At the DFT (PBEsol) level, TiAsTe (Immm) shows a cell volume per atom of 19.5 Å³/atom. Measurements on it find a volume of 20.00 Å³/atom (153 K, diffraction).